Within MACE-MPA-0 (machine-learned potential), 8H-ZnS ((11-20)-plane biaxial strain: +1.6%) is found to have an average volume per atom of 21 A^3/atom. In the lab, unstrained ZnS (8-layer polytype, P63mc) shows a volume of 19.71 Å³/atom (diffraction).
Within CHGNet 0.3.0 (machine-learned potential), TaNb2Cr2Mo (space group Cmmm, orthorhombic) ((010)-plane biaxial strain: -1.2%) is found to have a frequency of the lowest Γ-point optical mode (negative values denote imaginary frequencies) of 29.55 cm⁻¹.
Ni7Cu (space group Fm-3m) (on the lattice of Pd7Cu) was studied in DFT (LDA) (remark: doubtful), where its density of states within about 0.2 eV of the Fermi energy equals 2.051 states/eV per atom.
Within DFT-r2SCAN, KNaTeBrCl5 (space group P1) is found to have a mean interatomic distance between chlorine and its 3 nearest neighbouring atoms of 2.832 Å.
HfZr2Ru3Fe3Si3 (space group Imm2) was studied in TM, where its average volume per atom equals 14 A^3/atom.
Within DFT (LDA), BiTeF (space group P3m1) (+0.8% uniaxial strain along [11-20]) (remark: doubtful: it relaxed to a cell whose proportions differ from the given one's by over 8%) is found to have a strain energy per atom of 0.288 meV atom⁻¹ and an applied uniaxial stress (σ > 0 for tension) of 0.497 GPa.
CaCu2SiSe4 (space group I-42m, tetragonal) was studied in HLE16 (remark: doubtful), where its mh* (harmonic average over directions) equals 1.151 m0.
MgCdZn3Se5 (space group Imm2, orthorhombic) was studied in r2SCAN+rVV10, where its conduction-band effective mass equals 0.14 m0.
SiGe5 (space group P-4m2, tetragonal) was studied in DFT-HSE06, where its average volume per atom equals 22 A^3/atom.
Within OFR2, ScPd4AlGa2 (space group P4/mmm, tetragonal) is found to have a density of states within about 0.2 eV of the Fermi energy of 0.422 states/eV per atom.
KTlS3 (space group Cmc2_1, orthorhombic) was studied in DFT-r2SCAN (remark: without LO-TO splitting), where its ω_max(Γ) equals 460 cm⁻¹.
RuWN (space group Imma) was studied in DFT-r2SCAN, where its formation energy from the elements equals 0.1 eV atom⁻¹.
Within DFT-PBEsol, AgGaSnO4 (space group I-4) is found to have a bulk modulus K of 57 GPa.
MgPt2In (space group P4/mmm) was studied in DFT-PBEsol, where its average volume per atom equals 16 A^3/atom.
Within rev-vdW-DF2, Pt2AgB (space group Cmmm, orthorhombic) is found to have a density of states within about 0.4 eV of the Fermi energy of 0.355 states/eV per atom.
SrCuNiZn2 (space group Cmcm, orthorhombic) was studied in DFT (LDA), where its average volume per atom equals 17 A^3/atom.
NbCo2Zn (space group Fm-3m) (-1.2% biaxial strain in the (001) plane) was studied in DFT-HSE06, where its density of states within about 0.2 eV of the Fermi energy equals 0.378 states/eV per atom, its spin polarization near the Fermi level equals -40.87 % and its largest single-site spin moment (m_max) equals 1.861 μ_B.
Within GW (G0W0@PBEsol), Cs2Li2OIBr (space group I4mm, tetragonal) is found to have a calculated E_gap of 3.1 eV.
PdPt7Si4 (space group I-42m, tetragonal) was studied in WC, where its density of states within about 0.4 eV of the Fermi energy equals 0.290 states/eV per atom.
Si5CGe4 (space group R3m) (-2% uniaxial strain along [0001]) was studied in DFT-PBEsol, where its average volume per atom equals 19 A^3/atom.
ZrTi3C4 (space group I4/mmm, tetragonal) was studied in DFT-HSE06, where its average volume per atom equals 11 A^3/atom.
Within DFT-HSE06, NaLaS2 (space group R-3m, rhombohedral) is found to have a frequency of the lowest Γ-point optical mode (negative values denote imaginary frequencies) of 105.0 cm⁻¹.
Within DFT-HSE06, HgSiF6 (space group R-3, rhombohedral) is found to have a calculated E_gap of 5.3 eV.
SrSnSeO6 (space group P312) was studied in PET-OMat-S (machine-learned potential), where its elastic constant C44 equals 36.54 GPa, its polycrystalline Poisson's ratio ν (Hill average) equals 0.287, its isotropic aggregate VP equals 5.544 km/s, its transverse acoustic velocity vT in polycrystalline form equals 3.030 km/s and its elastic Debye temperature θD equals 415.4 K.